Simulation summary

Compound & Symmetry & Case & Functional & Volume per atom [Å^3/atom] & expt. \\
\hline
InSc$_{4}$BN$_{6}$ & Cm & - & PET-OMAD-S (machine-learned potential) & 11.2 & - \\
Te & P3121 & at 4 GPa & DFT-r2SCAN & 31.1 & Te (P3221) at ambient pressure: volume = 33.77 Å³/atom (diffraction) \\